Computed values

We ran PBEsol on InNiSn (space group No. 129) and found that its lowest Γ-point phonon frequency excluding acoustic modes (imaginary reported as negative) is 65.54 cm-1, its phonon-limited basal-plane resistivity at 300 K is 15.42 μΩ-cm, its phonon contribution to the c-axis resistivity at 300 K is 17.79 μΩ-cm, its EPC constant λ is 0.365 and its electronic mean free path ℓ at 300 K is 8.991 nm.

When VRh (space group Cmmm) (+4.5% biaxial strain in the (100) plane) is calculated with PBEsol, the lowest Γ-point phonon frequency excluding acoustic modes (imaginary reported as negative) is 121.0 cm-1.

When FeN₄ (space group No. 2) (-3% biaxial strain in (001), no Poisson relaxation) is calculated with r2SCAN (remark: without LO-TO splitting), the highest phonon wavenumber at q = 0 (without LO–TO splitting) is 1281 cm-1.

We ran r2SCAN on AuGa2AlSb4 (space group C2/m) and found that its calculated bandgap energy is 0.00 eV.

We ran LDA on ordered Ba₀.₅Sr₀.₅GeO₃ (space group No. 225) (remark: doubtful: it includes the strain energy of another functional's geometry) and found that its E_f is -2.54 eV/atom.

We ran r2SCAN+rVV10 on Au₄CaSb₂ (space group No. 166) and found that its density of states within about 0.2 eV of the Fermi energy is 0.184 states/eV per atom.

Experiment gives unstrained MgS (Fm-3m) a highest zone-centre phonon of 240 cm⁻¹ (infrared spectroscopy). When MgS (space group No. 160) (using the MgSe cell parameters) is calculated with r2SCAN (remark: without LO-TO splitting), the highest phonon wavenumber at q = 0 (without LO–TO splitting) is 324 cm-1.

We ran PBEsol on ZrFe₄Au (space group No. 216) and found that its average volume per atom is 13.2 Å³/atom.